MgHgSi2P4 [I-4], Cd substituting for Hg, 1 in 5 by r²SCAN → lattice constant a 5.679 Å, lattice constant c 10.42 Å, mean distance from the doped site to its 4 nearest neighbours 2.571 Å, change in volume per atom 0.059 %
ZnCd3S3Te [R3m, rhombohedral] by TASK → hole mass (harmonic mean over directions) 0.424 m_e
IrFeTi2 [Fm-3m, cubic], Ru substitutional on Fe, sublattice concentration 1/8 by r²SCAN → density of states within about 0.4 eV of the Fermi level 0.498 states/eV per atom, spin polarisation near the Fermi level 40.57 %, net spin moment of the cell 6.761 μB, largest spin moment on one atom 2.008 μB
UCs2O4 [I4/mmm, tetragonal], (100) facet, 4.4 Å thick film by GGA-PBEsol → surface energy 0.46 J/m2
PtSc6Se2 [P-62m, hexagonal] by MACE-MPA-0 (machine-learned potential) (remark: without LO-TO splitting) → top optical phonon 221 cm-1
SnTl2SrCl6 [R3, rhombohedral], Se substitutional on Cl (site 2 of 2), sublattice concentration 1/18 by HSE → lattice constant a 7.818 Å, lattice constant c 19.01 Å, mean distance from the doped site to its 4 nearest neighbours 3.006 Å, change in volume per atom -1.867 %
HfFeMnSi2 [I-4m2, tetragonal], neutral interstitial C, 25-atom simulation cell by GGA-PBEsol → density of states within about 0.4 eV of the Fermi level 0.745 states/eV per atom, spin polarisation near the Fermi level -35.52 %, net spin moment of the cell 11.46 μB, largest spin moment on one atom 1.825 μB
Cu2BeCl4 [I-42m, tetragonal] by GFN1-xTB (tight binding) → volume 21.5 Å³/atom
Pt3CoLa2Ge4 [C222, orthorhombic], Rh substitutional on Pt (4-fold site), sublattice concentration 1/9 by PET-OMat-S (machine-learned potential) → substitution energy 0.18 eV
Sr4Mg3Ag, (110) film, about 11 Å thick (on the ordered crystal's own axes), with Eu for the outermost Sr by GGA-PBEsol (remark: doubtful) → density of states within about 0.2 eV of the Fermi level 0.989 states/eV per atom
Ag3PS4 [Pmn21, orthorhombic] by mTASK → calculated widest gap near the Fermi level 2.520 eV, calculated gap between filled and empty levels 2.520 eV; vs expt.: band gap 2.43 eV (powder, diffuse reflectance)
LaTiP2O8 [C2], Cl substituting for O (site 4 of 4), 1 in 32 by HSE (remark: doubtful) → calculated widest gap near the Fermi level 2.143 eV
ZnAg3La4 [P4/mmm, tetragonal], Au substitutional on Zn, sublattice concentration 1/4 by mBEEF (remark: doubtful: it includes the strain energy of another functional's geometry) → substitution energy -1.17 eV
YLu3Si4 [Cm] by PET-MAD-S 1.6 (machine-learned potential) → shear modulus (Hill average) 63.80 GPa, Young's modulus (Hill average) 153.9 GPa, highest zone-centre vibration of the computed cell 338.6 cm⁻¹, energy of mixing from YSi and LuSi in the Cmcm structure 14.23 meV/atom, Poisson's ratio (Hill average) 0.206, longitudinal speed of sound in a polycrystal 4.805 km/s
ScTa2Ru [Immm], (010) surface, 6.7 Å film by DFT-LDA (remark: doubtful: it includes the strain energy of another functional's geometry) → surface energy 2.66 J/m2
VNbF6 [Fm-3m, cubic], neutral Nb vacancy, 32-atom simulation cell by r²SCAN (remark: not the ground state) → mean outward shift of the defect site's first shell of neighbours 0.276 Å, largest shift of a host atom 0.276 Å
PdTa [P4/nmm, tetragonal], Mo substitutional on Pd, sublattice concentration 1/16 by MACE-MPA-0 (machine-learned potential) → substitution energy 1.34 eV
Tl2MgSiSe4 [I-42m, tetragonal] by GGA-PBEsol → lowest optical phonon at the zone centre (negative if imaginary) 22.66 cm⁻¹
ZrTiTe4 [P2/m] by PBEsol+DMFT → largest lasting moment of a d shell in the paramagnet 0.128 μB, largest instantaneous moment of a d shell 1.533 μB
Sn4CaSe6 [Cmm2, orthorhombic] by PET-OMat-S (machine-learned potential) → energy of formation -0.63 eV/atom
YFBr2, Te substitutional on Br in a sheet, sublattice concentration 1/18 by GGA-PBEsol → net spin moment of the cell 1 μB, largest spin moment on one atom 0.625 μB
AlBiTe3 [P21/m, monoclinic] by HSE → calculated smallest direct gap 0.592 eV, hole mass (harmonic mean over directions) 0.606 m_e
Cr2V [I4/mmm, tetragonal], (001) facet, 12.9 Å thick film by PBEsol+DMFT → calculated band gap 0.00 eV
ordered HgSe0.2Te0.8 [Cm, monoclinic], Cd substitutional on Hg (site 5 of 5), sublattice concentration 1/15 by GGA-PBEsol → substitution energy -0.44 eV